{"formula": "orthorhombic CsLiLa2Se4", "sg": "Cmcm", "xc": "r²SCAN+rVV10 shifted to the HSE06 gap", "long-wavelength refractive index": 2.32, "electronic contribution to the dielectric constant": 5.39, "n at 589 nm": 2.48, "long-wavelength Δn": 0.042, "birefringence at a wavelength of 589 nm": 0.059, "direct optical absorption onset E_onset at 1 μm⁻¹ [eV]": 2.90}
{"formula": "orthorhombic Cs2PbO3", "sg": "Cmcm", "xc": "r²SCAN shifted to the HSE06 gap", "long-wavelength refractive index": 1.93, "electronic contribution to the dielectric constant": 3.74, "n at 589 nm": 2.02, "long-wavelength Δn": 0.029, "birefringence at a wavelength of 589 nm": 0.043, "Abbe number (νd)": 13}
{"formula": "orthorhombic ScSAt", "sg": "Pmmn", "xc": "r²SCAN+rVV10 shifted to the HSE06 gap", "long-wavelength refractive index": 2.49, "electronic contribution to the dielectric constant": 6.18, "n at 589 nm": 2.76, "long-wavelength Δn": 0.210, "birefringence at a wavelength of 589 nm": 0.289, "direct optical absorption onset E_onset at 1 μm⁻¹ [eV]": 2.48}
{"formula": "NaAuUSe3", "sg": "Cmcm", "xc": "r²SCAN+rVV10 shifted to the HSE06 gap", "long-wavelength refractive index": 2.69, "electronic contribution to the dielectric constant": 7.21, "n at 589 nm": 3.02, "long-wavelength Δn": 0.236, "birefringence at a wavelength of 589 nm": 0.475, "direct optical absorption onset E_onset at 1 μm⁻¹ [eV]": 1.98}
{"formula": "C6H6NO5P", "sg": "Fdd2", "xc": "r²SCAN+rVV10 shifted to the HSE06 gap", "long-wavelength refractive index": 1.72, "electronic contribution to the dielectric constant": 2.97, "n at 589 nm": 1.76, "long-wavelength Δn": 0.152, "birefringence at a wavelength of 589 nm": 0.165, "Abbe number (νd)": 30}
{"formula": "monoclinic CaGe(PO4)2", "sg": "C2/c", "xc": "r²SCAN shifted to the HSE06 gap", "long-wavelength refractive index": 1.67, "electronic contribution to the dielectric constant": 2.78, "n at 589 nm": 1.68, "long-wavelength Δn": 0.032, "birefringence at a wavelength of 589 nm": 0.033, "Abbe number (νd)": 74}
{"formula": "triclinic C2H15MgNO11S", "sg": "P-1", "xc": "r²SCAN+rVV10 shifted to the HSE06 gap", "long-wavelength refractive index": 1.53, "electronic contribution to the dielectric constant": 2.33, "n at 589 nm": 1.53, "long-wavelength Δn": 0.068, "birefringence at a wavelength of 589 nm": 0.071, "Abbe number (νd)": 81}
{"formula": "hexagonal Ba3Ir2NbO9", "sg": "P63/mmc", "xc": "r²SCAN shifted to the HSE06 gap", "long-wavelength refractive index": 2.62, "electronic contribution to the dielectric constant": 6.89, "n at 589 nm": 2.65, "long-wavelength Δn": 0.482, "birefringence at a wavelength of 589 nm": 0.764, "direct optical absorption onset E_onset at 1 μm⁻¹ [eV]": 1.27}
{"formula": "trigonal Cs3H2I", "sg": "P-3m1", "xc": "r²SCAN+rVV10 shifted to the HSE06 gap", "long-wavelength refractive index": 1.71, "electronic contribution to the dielectric constant": 2.94, "n at 589 nm": 1.76, "long-wavelength Δn": 0.024, "birefringence at a wavelength of 589 nm": 0.029, "Abbe number (νd)": 20}
{"formula": "monoclinic Cs2Bi2USe6", "sg": "C2/m", "xc": "r²SCAN+rVV10 shifted to the HSE06 gap", "long-wavelength refractive index": 2.46, "electronic contribution to the dielectric constant": 6.06, "n at 589 nm": 2.62, "long-wavelength Δn": 0.239, "birefringence at a wavelength of 589 nm": 0.313, "direct optical absorption onset E_onset at 1 μm⁻¹ [eV]": 3.06}
{"formula": "tetragonal FrAlH4", "sg": "I41/amd", "xc": "r²SCAN shifted to the HSE06 gap", "long-wavelength refractive index": 1.63, "electronic contribution to the dielectric constant": 2.65, "n at 589 nm": 1.65, "long-wavelength Δn": 0.001, "birefringence at a wavelength of 589 nm": 0.001, "Abbe number (νd)": 33}
{"formula": "orthorhombic Cu2Sc2O5", "sg": "Pna21", "xc": "r²SCAN shifted to the HSE06 gap", "long-wavelength refractive index": 2.07, "electronic contribution to the dielectric constant": 4.29, "n at 589 nm": 2.13, "long-wavelength Δn": 0.072, "birefringence at a wavelength of 589 nm": 0.084, "Abbe number (νd)": 22}
{"formula": "monoclinic Bi2ZnO4", "sg": "C2/m", "xc": "r²SCAN+rVV10 shifted to the HSE06 gap", "long-wavelength refractive index": 2.32, "electronic contribution to the dielectric constant": 5.40, "n at 589 nm": 2.42, "long-wavelength Δn": 0.158, "birefringence at a wavelength of 589 nm": 0.176, "Abbe number (νd)": 18}
{"formula": "monoclinic ScUS4", "sg": "C2/m", "xc": "r²SCAN+rVV10 shifted to the HSE06 gap", "long-wavelength refractive index": 2.55, "electronic contribution to the dielectric constant": 6.51, "n at 589 nm": 2.80, "long-wavelength Δn": 0.439, "birefringence at a wavelength of 589 nm": 0.612, "direct optical absorption onset E_onset at 1 μm⁻¹ [eV]": 2.34}
{"formula": "NaSbBr2F4", "sg": "P42/m", "xc": "r²SCAN shifted to the HSE06 gap", "long-wavelength refractive index": 1.61, "electronic contribution to the dielectric constant": 2.59, "n at 589 nm": 1.64, "long-wavelength Δn": 0.122, "birefringence at a wavelength of 589 nm": 0.136, "Abbe number (νd)": 32}
{"formula": "rhombohedral MgRhF6", "sg": "R-3", "xc": "r²SCAN shifted to the HSE06 gap", "long-wavelength refractive index": 1.72, "electronic contribution to the dielectric constant": 2.96, "n at 589 nm": 1.93, "long-wavelength Δn": 0.055, "birefringence at a wavelength of 589 nm": 0.204, "direct optical absorption onset E_onset at 1 μm⁻¹ [eV]": 2.32}
{"formula": "triclinic Li6Ac2O5(O2)", "sg": "P-1", "xc": "r²SCAN shifted to the HSE06 gap", "long-wavelength refractive index": 1.80, "electronic contribution to the dielectric constant": 3.24, "n at 589 nm": 1.83, "long-wavelength Δn": 0.045, "birefringence at a wavelength of 589 nm": 0.049, "Abbe number (νd)": 46}
{"formula": "tetragonal Ho2Be2GeO7", "sg": "P-421m", "xc": "r²SCAN shifted to the HSE06 gap", "long-wavelength refractive index": 1.83, "electronic contribution to the dielectric constant": 3.34, "n at 589 nm": 1.85, "long-wavelength Δn": 0.030, "birefringence at a wavelength of 589 nm": 0.032, "Abbe number (νd)": 59}
{"formula": "HgC12N6H8Cl2", "sg": "P-1", "xc": "r²SCAN+rVV10 shifted to the HSE06 gap", "long-wavelength refractive index": 1.91, "electronic contribution to the dielectric constant": 3.64, "n at 589 nm": 2.00, "long-wavelength Δn": 0.461, "birefringence at a wavelength of 589 nm": 0.539, "direct optical absorption onset E_onset at 1 μm⁻¹ [eV]": 2.59}
{"formula": "monoclinic C9H7Br2NO2", "sg": "Cc", "xc": "r²SCAN+rVV10 shifted to the HSE06 gap", "long-wavelength refractive index": 1.80, "electronic contribution to the dielectric constant": 3.25, "n at 589 nm": 1.85, "long-wavelength Δn": 0.269, "birefringence at a wavelength of 589 nm": 0.299, "Abbe number (νd)": 25}
{"formula": "Na3Tb2YTe6", "sg": "C2/m", "xc": "r²SCAN+rVV10 shifted to the HSE06 gap", "long-wavelength refractive index": 2.61, "electronic contribution to the dielectric constant": 6.83, "n at 589 nm": 2.94, "long-wavelength Δn": 0.169, "birefringence at a wavelength of 589 nm": 0.305, "direct optical absorption onset E_onset at 1 μm⁻¹ [eV]": 2.86}
{"formula": "rhombohedral SrCaTe2", "sg": "R-3m", "xc": "r²SCAN+rVV10 shifted to the HSE06 gap", "long-wavelength refractive index": 2.37, "electronic contribution to the dielectric constant": 5.62, "n at 589 nm": 2.54, "long-wavelength Δn": 0.003, "birefringence at a wavelength of 589 nm": 0.005, "direct optical absorption onset E_onset at 1 μm⁻¹ [eV]": 3.36}
{"formula": "La12Cu6O25", "sg": "C2", "xc": "r²SCAN shifted to the HSE06 gap", "long-wavelength refractive index": 2.94, "electronic contribution to the dielectric constant": 8.67, "n at 589 nm": 2.51, "long-wavelength Δn": 1.029, "birefringence at a wavelength of 589 nm": 0.531, "direct optical absorption onset E_onset at 1 μm⁻¹ [eV]": 1.28}
{"formula": "C12H12O7", "sg": "P-1", "xc": "r²SCAN+rVV10 shifted to the HSE06 gap", "long-wavelength refractive index": 1.74, "electronic contribution to the dielectric constant": 3.02, "n at 589 nm": 1.78, "long-wavelength Δn": 0.391, "birefringence at a wavelength of 589 nm": 0.453, "Abbe number (νd)": 20}
{"formula": "monoclinic Rb2(NH3)2C2", "sg": "C2/m", "xc": "r²SCAN shifted to the HSE06 gap", "long-wavelength refractive index": 1.66, "electronic contribution to the dielectric constant": 2.76, "n at 589 nm": 1.69, "long-wavelength Δn": 0.082, "birefringence at a wavelength of 589 nm": 0.094, "Abbe number (νd)": 37}
{"formula": "monoclinic C16H14INO", "sg": "P21", "xc": "r²SCAN+rVV10 shifted to the HSE06 gap", "long-wavelength refractive index": 1.81, "electronic contribution to the dielectric constant": 3.28, "n at 589 nm": 1.87, "long-wavelength Δn": 0.324, "birefringence at a wavelength of 589 nm": 0.389, "Abbe number (νd)": 18}
{"formula": "orthorhombic ZnSnSbP", "sg": "I212121", "xc": "r²SCAN+rVV10 shifted to the HSE06 gap", "long-wavelength refractive index": 3.68, "electronic contribution to the dielectric constant": 13.5, "n at 589 nm": 4.40, "long-wavelength Δn": 0.048, "birefringence at a wavelength of 589 nm": 0.202, "direct optical absorption onset E_onset at 1 μm⁻¹ [eV]": 0.70}
{"formula": "tetragonal K2UO4 (potassium uranate)", "sg": "I4/mmm", "xc": "r²SCAN shifted to the HSE06 gap + SOC", "long-wavelength refractive index": 1.83, "electronic contribution to the dielectric constant": 3.34, "n at 589 nm": 1.87, "long-wavelength Δn": 0.016, "birefringence at a wavelength of 589 nm": 0.001, "Abbe number (νd)": 27}
{"formula": "TlBiGeS3", "sg": "P21/m", "xc": "r²SCAN shifted to the HSE06 gap + SOC", "long-wavelength refractive index": 3.57, "electronic contribution to the dielectric constant": 12.7, "n at 589 nm": 4.13, "long-wavelength Δn": 0.423, "birefringence at a wavelength of 589 nm": 0.460, "direct optical absorption onset E_onset at 1 μm⁻¹ [eV]": 1.17}
{"formula": "triclinic C13H19Cl2NO", "sg": "P-1", "xc": "r²SCAN+rVV10 shifted to the HSE06 gap", "long-wavelength refractive index": 1.70, "electronic contribution to the dielectric constant": 2.87, "n at 589 nm": 1.73, "long-wavelength Δn": 0.222, "birefringence at a wavelength of 589 nm": 0.255, "Abbe number (νd)": 27}
{"formula": "hexagonal MoS2 (molybdenum disulfide)", "sg": "P63/mmc", "experiment": "refractive index = 4.7 (hexagonal, at 589 nm, single value for anisotropic crystal), electronic permittivity = 15.2 (2H, in the basal plane, 298 K, Lorentz oscillator reflectance fit), size of the birefringence = 1.34 (layered, uniaxial, at 1550 nm, optically negative, spectroscopic ellipsometry)", "xc": "r²SCAN+rVV10 shifted to the HSE06 gap", "long-wavelength refractive index": 3.28, "electronic contribution to the dielectric constant": 10.8, "n at 589 nm": 4.15, "long-wavelength Δn": 0.834, "birefringence at a wavelength of 589 nm": 1.793, "direct optical absorption onset E_onset at 1 μm⁻¹ [eV]": 2.17}
{"formula": "rhombohedral SiBPN4", "sg": "R3", "xc": "r²SCAN shifted to the HSE06 gap", "long-wavelength refractive index": 1.85, "electronic contribution to the dielectric constant": 3.42, "n at 589 nm": 1.88, "long-wavelength Δn": 0.005, "birefringence at a wavelength of 589 nm": 0.009, "Abbe number (νd)": 45}